Computed values

Experiment gives TlBiS2 (R-3m) a = 4.104, c = 21.93 Å (X-ray diffraction). At the DFT-PBE level, TlBiS2 (R-3m) shows a unit cell dimension a of 4.159 angstrom and a c-axis length of 22.343 angstrom.
When K2ZnSn2Se6 (P4/ncc) is measured, a = 8.151, c = 19.57 Å (293 K, diffraction). According to r2SCAN+D3, K2ZnSn2Se6 (P4/ncc) has a unit cell dimension a of 8.150 angstrom and a c-axis length of 19.580 angstrom.
Experiment gives ScPd (Pm-3m) a = 3.283 Å (experimental lattice constant quoted from earlier work). According to HSE06+D3, B2 ScPd has a unit cell dimension a of 3.240 angstrom.
As measured, NaYTe4O10 (P42/nbc) has a = 8.934, c = 13.485 Å (298 K, diffraction). At the PBE0 level, NaYTe4O10 (P42/nbc) shows a unit cell dimension a of 9.028 angstrom and a c-axis length of 13.407 angstrom.
In experiments on CaIrO3 (Cmcm), a = 3.135, b = 9.877, c = 7.296 Å (100 K, diffraction, on the paper's own axes). At the MS2 level, post-perovskite CaIrO3 shows a unit cell dimension a of 3.169 angstrom, a b of 9.771 angstrom and a c-axis length of 7.283 angstrom.
In the lab, CsBi2 (Fd-3m) shows a = 9.76 Å (C15 Cu2Mg type). According to DFT-PBE, Laves phase CsBi2 has a unit cell dimension a of 9.854 angstrom.
Experiment gives UB2 (P6/mmm) a = 3.136, c = 3.988 Å (AlB2 type). At the optB88-vdW level, AlB2-type UB2 shows a unit cell dimension a of 3.091 angstrom and a c-axis length of 4.057 angstrom.
When ZnSnAs2 (I-42d) is measured, a = 5.851, c = 11.703 Å (experimental value quoted from earlier work). At the AM05 level, chalcopyrite ZnSnAs2 (I-42d) shows a unit cell dimension a of 5.852 angstrom and a c-axis length of 11.759 angstrom.
When Ba2HgS5 (Pnma) is measured, a = 12.19, b = 8.677, c = 8.371 Å (293 K, diffraction, on the paper's own axes). At the PBE0 level, Ba2HgS5 (Pnma) shows a unit cell dimension a of 12.196 angstrom, a b of 8.755 angstrom and a c-axis length of 8.451 angstrom.
Experiment gives Hg2SO4 (P2/c) a = 6.28, b = 4.427, c = 8.367 Å (X-ray diffraction, on the paper's own axes). At the r2SCAN+D3 level, Hg2SO4 (P2/c) shows a unit cell dimension a of 6.297 angstrom, a b of 4.410 angstrom, a c-axis length of 8.387 angstrom and a β of 92.39 degrees.
Experiment gives Hf (P63/mmc) a = 3.188, c = 5.044 Å (hcp (A3), 293 K). According to B3LYP, hcp Hf has a unit cell dimension a of 3.232 angstrom and a c-axis length of 5.111 angstrom.
Experiment gives OsP2 (Pnnm) a = 5.084, b = 5.874, c = 2.904 Å (single crystal, 120 K, single-crystal X-ray diffraction, on the paper's own axes). According to DFT-PBE, marcasite-type OsP2 (Pnnm) has a unit cell dimension a of 5.128 angstrom.
When DyFeO3 (Pnma) is measured, a = 5.304, b = 5.598, c = 7.624 Å (orthorhombic perovskite, powder, 300 K, Pbnm setting, x-ray diffraction, on the paper's own axes). At the r2SCANh level, DyFeO3 (Pnma) shows a unit cell dimension a of 5.583 angstrom, a b of 7.580 angstrom and a c-axis length of 5.254 angstrom.
Experiment gives CeCoIn5 (P4/mmm) a = 4.613, c = 7.551 Å (tetragonal). At the r2SCAN+D3 level, CeCoIn5 (P4/mmm) shows a unit cell dimension a of 4.601 angstrom and a c-axis length of 7.453 angstrom.
In experiments on Rh2MnGe (Fm-3m), a = 6.04 Å (L2_1 Heusler, X-ray powder diffraction). At the SCAN level, L21 Rh2MnGe shows a unit cell dimension a of 6.011 angstrom.
Experiment gives TiH2 (Fm-3m) a = 4.44 Å (fcc). At the DFT-PBE level, cubic TiH2 shows a unit cell dimension a of 4.422 angstrom.
In experiments on MoN (P63mc), a = 5.742, c = 5.619 Å (hexagonal delta, powder XRD). According to DFT-HSE06, δ-MoN (P63mc) has a unit cell dimension a of 5.692 angstrom and a c-axis length of 5.601 angstrom.
In experiments on ThC2 (C2/c), a = 6.691, b = 4.231, c = 6.744 Å (monoclinic C2/c, powder, on the paper's own axes). According to SCAN, monoclinic ThC2 has a unit cell dimension a of 6.729 angstrom, a b of 4.240 angstrom, a c-axis length of 6.725 angstrom and a β of 103.38 degrees.
Experiment gives AuSn4 (Ccce) a = 6.547, b = 11.757, c = 6.496 Å (X-ray diffraction, on the paper's own axes). According to DFT-PBE, η-AuSn4 (Ccce) has a unit cell dimension a of 6.671 angstrom, a b of 11.913 angstrom and a c-axis length of 6.631 angstrom.
Experiment gives Ta (Im-3m) a = 3.303 Å (293 K, X-ray diffraction). At the r2SCAN+D3 level, Ta (Im-3m) shows a unit cell dimension a of 3.290 angstrom.
When Co2VGa (Fm-3m) is measured, a = 5.779 Å (Heusler). At the PBE0 level, Co2VGa (Fm-3m) shows a unit cell dimension a of 5.767 angstrom.
As measured, ErAu (Pm-3m) has a = 3.527 Å (diffraction). At the SCAN level, ErAu (Pm-3m) shows a unit cell dimension a of 3.501 angstrom.
Experiment gives MoC (P63/mmc) a = 2.932, c = 10.97 Å (γ′, hexagonal, x-ray diffraction). According to BEEF-vdW, TiP-type MoC has a unit cell dimension a of 3.016 angstrom and a c-axis length of 10.699 angstrom.
In experiments on MnTe2 (Pa-3), a = 6.94 Å (cP12). At the DFT-r2SCAN level, pyrite-type MnTe2 (Pa-3) shows a unit cell dimension a of 6.954 angstrom.
According to RPBE, inverse spinel CoFe2O4 (Imma) has a unit cell dimension a of 6.002 angstrom, a b of 5.902 angstrom and a c-axis length of 8.494 angstrom.
In experiments on TiFe (Pm-3m), a = 2.979 Å. According to revPBE+D3, TiFe (Pm-3m) has a unit cell dimension a of 2.905 angstrom.
Experiment gives AlN (P63mc) a = 3.114, c = 4.986 Å (2H). According to vdW-DF3-opt2, wurtzite AlN (P63mc) has a unit cell dimension a of 3.118 angstrom and a c-axis length of 5.000 angstrom.
As measured, EuPO4 (P21/c) has b = 6.862 Å (diffraction, on the paper's own axes). According to revPBE+D3, EuPO4 (P21/c) has a unit cell dimension a of 6.409 angstrom, a b of 6.947 angstrom, a c-axis length of 8.106 angstrom and a β of 126.37 degrees.
Experiment gives InBr (Cmcm) a = 4.46, b = 12.39, c = 4.73 Å (diffraction, on the paper's own axes). According to DFT-PBE, InBr (Cmcm) has a unit cell dimension a of 4.622 angstrom, a b of 12.648 angstrom and a c-axis length of 4.674 angstrom.
As measured, Ti5Ge3 (P63/mcm) has a = 7.537, c = 5.223 Å (diffraction). According to SCAN, Ti5Ge3 (P63/mcm) has a unit cell dimension a of 7.522 angstrom and a c-axis length of 5.171 angstrom.
When In2BP3O12 (P63/m) is measured, a = 8.17, c = 7.737 Å (293 K, diffraction). At the SCAN level, In2BP3O12 (P63/m) shows a unit cell dimension a of 8.183 angstrom and a c-axis length of 7.776 angstrom.
As measured, GaSb (F-43m) has a = 6.095 Å (diamond-like). According to HSE06+D3, cubic GaSb has a unit cell dimension a of 6.049 angstrom.